Calculated properties

Fe₇Pt₈Ni [Cmmm, #65] / LDA / magnetization M 1.41 μB per atom
TiMg [Pm3̄m, #221] / PBE / elastic tensor component C44 75.33 GPa / polycrystalline Poisson's ratio ν (Hill average) 0.300
Ni2Cu3 [C2/m], -1% uniaxial strain along [100] / EAM (force field) / cell volume per atom 11.5 Å^3/atom
cubic SrZrO₃ / PBE (remark: doubtful) / hole eff. mass (directional harmonic avg.) 1.276 m₀
beta-Sn [I4₁/amd, #141], +2% biaxial strain in the (001) plane / PBEsol+SOC / DOS near E_F (about ±0.2 eV) 0.526 states/eV per atom / average electron speed at the Fermi level 11.83 10⁵ m/s
Ba₂LaNbO₆ [C2/m, #12] / r²SCAN (remark: doubtful) / hole eff. mass (directional harmonic avg.) 2.645 m₀
In₃Ga₃Al₂N₈ [Cm, #8], -3% biaxial strain in the (100) plane / PET-MAD-S 1.6 (machine-learned potential) / cell volume per atom 12.1 Å^3/atom
Pb₃ZrTi₂O₉ [Pm, #6], -1.5% uniaxial strain along [010] / r²SCAN (remark: doubtful) / average electron effective mass 1.23 m₀
ordered Sr₀.₅Ca₀.₅F₂ [R3̄m, #166], +3% biaxial strain in the (0001) plane / PBE / cell volume per atom 15.9 Å^3/atom
Te3O4 [Pmmm] / PBE+D3(BJ) (remark: doubtful) / formation energy from the elements -0.53 eV per atom
Hf₃TiAlSi₃ [Pm, #6] / PET-OMAD-S (machine-learned potential) / formation energy from the elements -0.76 eV per atom
ordered Ta₀.₅Nb₀.₅N [Cm, #8] / PET-OMat-S (machine-learned potential) / formation energy from the elements -1.17 eV per atom
AgCu₂Al₃ [P2/m, #10] / EAM (force field) (remark: doubtful: it relaxed to a cell whose proportions differ from the given one's by over 8%) / cell volume per atom 15.3 Å^3/atom
ordered Zr₀.₅Ti₀.₅Si₂ [F222, #22], at 2.5 GPa / SCAN / DOS near E_F (about ±0.2 eV) 0.335 states/eV per atom
Cd2Hg2S3Se [P3m1] / LDA (remark: without LO-TO splitting) / top zone-centre optical mode 308 cm⁻¹
NiAs-type CrSb [P6₃/mmc, #194], +2.4% biaxial strain in the (10-10) plane / PBEsol / magnetization M 1.36 μB per atom
L12 NbRh₃, at 7.5 GPa / r²SCAN / cell volume per atom 14.2 Å^3/atom; vs observed: NbRh3 (Pm-3m) at ambient pressure: volume = 14.34 Å³/atom (diffraction)
GaTe [P63/mmc], on the lattice of GaSe / PBE+D3(BJ) / DOS near E_F (about ±0.2 eV) 0.048 states/eV per atom
HfTi₂MoSi₈ [Pm, #6] / PET-OMAD-S (machine-learned potential) / bulk modulus B_0 142 GPa
Sb₂AlP₃ [P3̄m1, #164] / PBE / theoretical density 4.955 g/cm^3 / mean nearest-neighbor separation 2.688 Å / a-axis length 3.861 Å / c 9.433 Å / average distance from the Sb site to its 6 nearest neighbors 2.799 Å
Cd₂HgS₃ [Imm2, #44], -2.25% biaxial strain in the (001) plane / PBEsol / calculated lowest direct bandgap 0.410 eV
ordered Cd₀.₅Zn₀.₅S [P3m1, #156], +2% biaxial strain in the (0001) plane, other dimensions held / PBEsol / energy relative to the unstrained structure 6.965 meV atom⁻¹ / ⟨σ_∥⟩ (tension positive) 2.724 GPa
In₃Al₂NSb₄ [R3m, #160] / LAK / DOS near E_F (about ±0.2 eV) 0.147 states/eV per atom
α-quartz GeO2 [P3121] / PBEsol / min. optical phonon freq. at Γ (imag. as negative) 118.1 cm⁻¹ / mean high-frequency relative permittivity 3.176 / zero-frequency electronic refractive index (directional average) 1.782 / birefringence (n_e − n_o) 0.031; vs observed: refractive index = 1.735 (quartz), size of the birefringence = 0.04 (hexagonal); GeO2 (P42/mnm): electronic permittivity = 4.4 (along c)
rock-salt HoAs / PBEsol / magnetization M 1.92 μB per atom
SrCu₂Sb₂ [P4/nmm, #129], -1% biaxial strain in the (001) plane / r²SCAN / cell volume per atom 22.2 Å^3/atom
PbGe₃SSe₃ [R3m, #160] / PBEsol / average electron effective mass 0.44 m₀
ordered Ta₀.₂₅Nb₀.₇₅P [Pmm2, #25] / r²SCAN (remark: without LO-TO splitting) / top zone-centre optical mode 395 cm⁻¹
In2AlSb3 [P3m1] / MACE-MPA-0+D3(BJ) (machine-learned potential) (remark: without LO-TO splitting) / top zone-centre optical mode 295 cm⁻¹
MgSnO₂ [P4/nmm, #129] / r²SCAN / average electron effective mass 0.60 m₀
BaSrTi₂O₆ [Amm2, #38], +1.5% biaxial strain in the (001) plane / PBE / cell volume per atom 13.0 Å^3/atom
LiAuSe [P6₃/mmc, #194] / PBE+D3(BJ) (remark: doubtful: it relaxed to a cell whose proportions differ from the given one's by over 8%; without LO-TO splitting) / top zone-centre optical mode 340 cm⁻¹